Computed values

With r2SCAN, we obtain for HgAl2S4 (space group I-4) (on the lattice of HgGa2S4) a computed band gap of 2.48 eV.

Calculations on Si5CGe4 (space group #160) (biaxially strained by +3% in the (0001) plane) with PBEsol yield a computed band gap of 0.00 eV.

Experiment gives SnS (orthorhombic layered, Pnma) a band gap of 1.15 eV (80 K, optical absorption). With HSE06@PBE, we obtain for TlI-type SnS a computed band gap of 0.71 eV.

With PW91, we obtain for ZnPtAs2 (space group R3m) a computed band gap of 0.00 eV.

Experimentally, Al0.75Ga0.25N (alloy, wurtzite, P63mc) has a band gap of 5.25 eV (film, 300 K, deep-UV photoluminescence). Calculations on GaAl3N4 (space group #215) (biaxially strained by -3% in the (001) plane) with HSE06@PBE yield a computed band gap of 4.51 eV.

Calculations on Li4CaCdSn2 (space group #166) with PBE yield a computed band gap of 0.00 eV.

Calculations on CdCu2O3 (space group #119) with PBE yield a computed band gap of 0.00 eV.

With PW91, we obtain for a sheet of MoS2 (on the lattice of MoSe2) a computed band gap of 0.73 eV.

Calculations on LuScSi2O7 (space group C2) (at 8 GPa) with r²SCANh yield a computed band gap of 6.52 eV.

Calculations on Si8CGe7 (space group #38) (-2% axial strain in the [100] direction) with GFN1-xTB (tight binding) yield a computed band gap of 0.00 eV.

As measured, NaTaO3 (Pnma) has a band gap of 4.0 eV (orthorhombic perovskite). Calculations on NaTaO3 (space group #62) with HSE06@PBE yield a computed band gap of 4.09 eV.

With rSCAN, we obtain for a free-standing 2D crystal of WSe2 a computed band gap of 1.65 eV.

With rev-vdW-DF2, we obtain for WMoO4 (space group Cm) (at 4 GPa) a computed band gap of 0.74 eV.

With optB88-vdW, we obtain for LiMgIn2 (space group F-43m) (at 3 GPa) a computed band gap of 0.00 eV.

Calculations on CsLiSnN2 (space group #115) with HSE06 yield a computed band gap of 1.54 eV.

With TPSS, we obtain for Ta6Cr7 (space group #166) a computed band gap of 0.00 eV.